First-principles data

- K2Ca2SbAs (space group P4mm): MACE-MPA-0+D3(BJ) (machine-learned potential) average volume per atom 34 Å³ per atom
- CaIn2O4 (space group Fd-3m): r2SCAN+D3(BJ) formation energy -2.3 eV per atom
- TiTaZrAl5 (space group P4/mmm): PET-OMat-S (machine-learned potential) shear modulus (VRH average) 62.66 GPa, Young's modulus (Voigt–Reuss–Hill average) 158.8 GPa, second-order elastic constant C11 165.6 GPa, second-order elastic constant C12 97.64 GPa, second-order elastic constant C13 77.20 GPa, second-order elastic constant C33 185.6 GPa
- Ga4NAs2Sb (space group I-42m): MACE-MPA-0 (machine-learned potential) minimum optical phonon frequency ω_min at the Γ point (imaginary modes negative) 74.56 cm^-1
- indium rhodium fluoride (InRhF6) (space group R-3, rhombohedral): r2SCAN+SOC (remark: doubtful) hole eff. mass (directional harmonic avg.) 9.134 m_e
- AlVO4 (aluminium orthovanadate) (space group C2/m, monoclinic): DFT (r2SCAN) (remark: doubtful) me* 3.09 m_e
- Ag2Zn2In2Se5S (space group P1, triclinic): DFT (r2SCAN) average volume per atom 26 Å³ per atom
- Mg6SSe2Te3 (space group Pm, monoclinic): DFT (r2SCAN) lattice parameter along the a axis 7.532 Å, unit-cell parameter b 4.357 Å, cell length c 10.63 Å, D_calc 3.420 g cm⁻³, mean nearest-neighbor separation 2.594 Å, β (conventional cell) 90.54 deg
- yttrium scandium indium nitride (Y2ScInN4) (space group P4/mmm, tetragonal), under biaxial strain of -1.5% in the (001) plane, other dimensions fixed: DFT (r2SCAN) (remark: without LO-TO splitting) highest phonon wavenumber at q = 0 (without LO–TO splitting) 508 cm^-1
- neodymium indium nitride (Nd3InN) (space group Pm-3m, cubic): MACE-MPA-0 (machine-learned potential) formation energy -0.9 eV per atom
- Hf3NbCN3 (space group Pm-3m, cubic): SOGGA formation energy -1.6 eV per atom
- CaPt2BP (space group I4mm): hybrid DFT (HSE06) average volume per atom 15 Å³ per atom
- calcium hafnium phosphide (CaHfP) (space group P4/nmm, tetragonal): OFR2 average volume per atom 21 Å³ per atom
- SrZrF6 (strontium hexafluorozirconate) (space group Fm-3m, cubic): DFT (r2SCAN) formation energy -4.1 eV per atom
- intermetallic TaCu2In (space group Fm-3m, cubic), under biaxial strain of +3% in the (110) plane, other dimensions fixed: DFT (LDA) density of states N(E) averaged over approximately EF ± 0.2 eV 0.551 states/eV per atom, mean Fermi velocity ⟨vF⟩ 3.203 10⁵ m/s
- barium silver silicide (BaAg2Si2) (space group I4/mmm, tetragonal), (110) in-plane biaxial strain of +1%: PET-OMat-S (machine-learned potential) average volume per atom 22 Å³ per atom
- dysprosium nickel oxide (DyNi2O6) (space group P-31m, trigonal): PBEsol+DMFT largest persistent d-electron local moment in the paramagnet 0.145 μ_B, highest instantaneous on-site magnetic moment of the d electrons 1.250 μ_B, quasiparticle mass enhancement 1.126
- lithium magnesium gallium oxide (LiMgGaO3) (space group Imm2, orthorhombic): SevenNet-l3i5 (machine-learned potential) average volume per atom 9 Å³ per atom
- rubidium potassium sodium antimonide (RbKNaSb) (space group P6_3mc, hexagonal): DFT-PBEsol second-order elastic constant C13 7.21 GPa, second-order elastic constant C33 23.71 GPa, second-order elastic constant C44 7.72 GPa, Poisson's ratio (Voigt–Reuss–Hill average) 0.240, longitudinal wave speed cL in a polycrystal 3.026 km s⁻¹, shear sound speed (polycrystalline) 1.769 km s⁻¹
- Nb3Mo2Ru (space group P4/mmm): DFT (LDA) density of states N(E) averaged over approximately EF ± 0.2 eV 0.738 states/eV per atom
- 2H-molybdenum(IV) telluride, (0001) in-plane biaxial strain of -1%: rev-vdW-DF2 minimum optical phonon frequency ω_min at the Γ point (imaginary modes negative) 24.70 cm^-1, lattice thermal conductivity (κxx + κyy + κzz)/3 at 300 K 16.14 W m-1 K-1, 300 K lattice thermal conductivity (LTC) transverse to the c axis 22.90 W m-1 K-1, phonon thermal conductivity along the c-axis at 300 K 2.602 W m-1 K-1, isotropic average of the lattice thermal conductivity tensor at 300 K in the absence of isotopic disorder 17.18 W m-1 K-1; vs measured: unstrained MoTe2 (P63/mmc): thermal conductivity = 19 W/(m K) (single crystal, in the basal plane, 300 K, beam-offset TDTR), thermal conductivity = 2.5 W/(m K) (single crystal, along c, 300 K, TDTR)
- barium calcium silicide (Ba2CaSi6) (space group R-3, rhombohedral): DFT-PBEsol compression modulus 59 GPa
- TaWSe3Te (space group P3m1, trigonal), +1.5% [0001]/[1-100] shear strain: r2SCAN+D3(BJ) density of states N(E) averaged over approximately EF ± 0.2 eV 0.490 states/eV per atom, E_strained − E_unstrained 0.203 meV/atom, shear component of the stress tensor 0.184 GPa
- Al2Zr2O7 (space group Fd-3m): DFT-PBEsol average volume per atom 11 Å³ per atom